Simulation summary

cubic Si7C (P-43m) (under biaxial strain of -3% in the (001) plane) was studied in MS2, where its D(E) averaged from about 0.2 eV below to about 0.2 eV above E_F equals 0.032 states/eV per atom, its elastic strain energy equals 23.90 meV/atom and its half-trace of the in-plane stress tensor (compression negative) equals -7.443 GPa.
YNi5 (P6/mmm) (+1% biaxial strain in the (0001) plane) was studied in WC, where its D(E) averaged from about 0.2 eV below to about 0.2 eV above E_F equals 1.050 states/eV per atom, its spin polarization P close to the Fermi level equals -19.97 % and its largest on-site spin moment equals 0.342 μB.
PbGeAs2 (R3m) was studied in rSCAN, where its D(E) averaged from about 0.2 eV below to about 0.2 eV above E_F equals 0.099 states/eV per atom.
trigonal HfMo2C2Si (P3m1) was studied in LDA+SOC, where its D(E) averaged from about 0.2 eV below to about 0.2 eV above E_F equals 0.777 states/eV per atom.
orthorhombic AuGa (Pnma) was studied in PBEsol, where its D(E) averaged from about 0.2 eV below to about 0.2 eV above E_F equals 0.227 states/eV per atom and its melting point equals 644.6 K. In the lab, AuGa (Pnma) shows a melting point of 734 K.
LiLaVAs2 (Pmmm) (+3.6% biaxial strain in the (100) plane) was studied in PBEsol, where its D(E) averaged from about 0.2 eV below to about 0.2 eV above E_F equals 0.696 states/eV per atom, its spin polarization P close to the Fermi level equals 28.61 %, its largest on-site spin moment equals 1.791 μB and its half-trace of the in-plane stress tensor (compression negative) equals 3.641 GPa.
A freestanding sheet of Sn2GeTe6 was studied in LDA, where its D(E) averaged from about 0.2 eV below to about 0.2 eV above E_F equals 0.640 states/eV per atom and its average in-plane Young's modulus Y_2D equals 23.96 N/m.
Within WC, tetragonal ordered W0.5Mo0.5O3 (P4/mmm) (remark: doubtful) is found to have a D(E) averaged from about 0.2 eV below to about 0.2 eV above E_F of 0.098 states/eV per atom.
L12 PtNi3 was studied in LDA, where its D(E) averaged from about 0.2 eV below to about 0.2 eV above E_F equals 1.644 states/eV per atom, its spin polarization P close to the Fermi level equals -58.77 % and its largest on-site spin moment equals 0.629 μB.
NbSiC2 (R3m) (+6.75% shear strain between [1-100] and [11-20]) was studied in PBE, where its D(E) averaged from about 0.2 eV below to about 0.2 eV above E_F equals 0.471 states/eV per atom, its avg. Fermi velocity v_F equals 3.319 10⁵ m/s, its elastic strain energy equals 22.02 meV/atom and its shear stress τ equals 8.391 GPa.
Within PBE, monoclinic Nb2W5 (C2/m) (under uniaxial strain of -1% in the [100] direction) is found to have a D(E) averaged from about 0.2 eV below to about 0.2 eV above E_F of 0.420 states/eV per atom.
orthorhombic Sn2SiGe3 (Imm2) (under biaxial strain of +1% in the (001) plane) was studied in PBEsol, where its D(E) averaged from about 0.2 eV below to about 0.2 eV above E_F equals 0.064 states/eV per atom, its elastic strain energy equals 1.465 meV/atom and its half-trace of the in-plane stress tensor (compression negative) equals 0.963 GPa.
trigonal HfZr2CN2 (P3m1) was studied in PBE, where its D(E) averaged from about 0.2 eV below to about 0.2 eV above E_F equals 0.301 states/eV per atom.
Within rVV10, monoclinic Pb2Ge2Se3Te3 (Cm) (under biaxial strain of +3% in the (001) plane) is found to have a D(E) averaged from about 0.2 eV below to about 0.2 eV above E_F of 0.602 states/eV per atom, an elastic strain energy of 5.107 meV/atom and a half-trace of the in-plane stress tensor (compression negative) of 0.886 GPa.
Ni6Si2Ge (P-6) was studied in PBEsol, where its D(E) averaged from about 0.2 eV below to about 0.2 eV above E_F equals 0.312 states/eV per atom.
monoclinic CoAu2Cu (C2/m) (at 3 gigapascals) was studied in PBE, where its D(E) averaged from about 0.2 eV below to about 0.2 eV above E_F equals 0.928 states/eV per atom, its spin polarization P close to the Fermi level equals -70.22 % and its largest on-site spin moment equals 1.692 μB.
trigonal HfW2CN2 (P3m1) (at the lattice parameters of HfNb2CN2) was studied in PBEsol, where its D(E) averaged from about 0.2 eV below to about 0.2 eV above E_F equals 0.484 states/eV per atom.
rhombohedral AgSbSe2 (R-3m) (at the lattice parameters of AgAsSe2) was studied in MS2, where its D(E) averaged from about 0.2 eV below to about 0.2 eV above E_F equals 0.196 states/eV per atom and its avg. Fermi velocity v_F equals 5.701 10⁵ m/s.
Within PBE, trigonal SrCd2PSb (P3m1) is found to have a D(E) averaged from about 0.2 eV below to about 0.2 eV above E_F of 0.030 states/eV per atom.
Within rVV10, CdO (P4/nmm) (remark: doubtful) is found to have a D(E) averaged from about 0.2 eV below to about 0.2 eV above E_F of 0.143 states/eV per atom.
tetragonal Pb2Rh (I4/mcm) was studied in LDA, where its D(E) averaged from about 0.2 eV below to about 0.2 eV above E_F equals 0.555 states/eV per atom.
Within r²SCAN, orthorhombic TiMoH (Amm2) is found to have a D(E) averaged from about 0.2 eV below to about 0.2 eV above E_F of 0.638 states/eV per atom and an avg. Fermi velocity v_F of 4.244 10⁵ m/s.
Within vdW-DF, tetragonal Pt2Si (under biaxial strain of +2.4% in the (110) plane) is found to have a D(E) averaged from about 0.2 eV below to about 0.2 eV above E_F of 0.273 states/eV per atom, an avg. Fermi velocity v_F of 10.10 10⁵ m/s, an elastic strain energy of 20.96 meV/atom and a half-trace of the in-plane stress tensor (compression negative) of 7.853 GPa.
Within MS2, tetragonal Sr2SbNbO6 (P4/mmm) is found to have a D(E) averaged from about 0.2 eV below to about 0.2 eV above E_F of 0.147 states/eV per atom.